Calculated properties

[DFT-LDA] ScGa2Al2N5 (space group No. 160), pressurized to 2.5 GPa: calculated lowest direct bandgap = 2.832 eV
[PBE+D3(BJ)] WVS2Se2 (space group No. 156): net spin moment = 0.13 Bohr magnetons per atom
[r²SCAN] Mo3ReS8 (space group No. 187) (remark: doubtful: it includes the strain energy of another functional's geometry): formation energy from the elements = -0.82 eV atom⁻¹
[r2SCAN+D3(BJ)] trigonal tellurium (space group No. 154), (0001)-plane biaxial strain: +1.6%: calculated band gap = 0.44 eV [experiment: unstrained Te (P3121): band gap = 0.32 eV (298 K)]
[PBE0@PBE] delta-cesium lead iodide: calculated lowest direct bandgap = 3.890 eV
[SevenNet-0 (machine-learned potential)] Ti3NbSi8 (space group No. 38) (remark: without LO-TO splitting): highest phonon wavenumber at q = 0 (without LO–TO splitting) = 369 cm-1
[GGA-PBE] Zr3Fe2Sb3P (space group No. 193): largest local spin magnetic moment μ_spin = 2.650 μB
[MACE-MPA-0 (machine-learned potential)] tetragonal perovskite potassium niobate: mean atomic volume = 13.7 A^3/atom [experiment: volume = 12.98 Å³/atom (diffraction)]
[GGA-PBEsol] SnSi7 (space group No. 38), (001)-plane biaxial strain: -1% (remark: doubtful: differences from other cells or methods may come from unequal k-meshes, smearings or other settings): softest optical mode frequency at q = 0 (negative if unstable) = 51.13 cm-1
[optB88-vdW] NbWMo2Se8 (space group No. 44): electronic density of states near the Fermi level (within about 0.4 eV) = 0.266 states/eV per atom
[WC] MnFePtPd (space group No. 47), in the unit cell of MnFePtNi: calculated band gap = 0.00 eV
[GGA-PBE] α-NaFeO2-type sodium indate (space group No. 166), in the unit cell of CuInO2: average nearest-neighbour interatomic distance = 2.007 Å, mean distance between the sodium site and the 2 closest atoms = 1.954 Å
[GGA-PBEsol] HfZnO3 (space group R32), +2.25% uniaxial strain along [0001]: hole effective mass (harmonic mean over directions) = 1.642 m0, elastic strain energy = 3.238 meV/atom, uniaxial stress (+ tensile, − compressive) = 4.185 GPa
[SevenNet-l3i5 (machine-learned potential)] LiAg2Ge (space group No. 225): formation energy from the elements = -0.16 eV atom⁻¹
[GGA-PBEsol] InAlN2 (space group P3m1), -1% biaxial strain in the (0001) plane: mean atomic volume = 12.7 A^3/atom
[DFT-LDA] CsAuF2 (space group No. 166) (remark: doubtful: it relaxed to a cell whose proportions differ from the given one's by over 8%): calculated band gap = 0.22 eV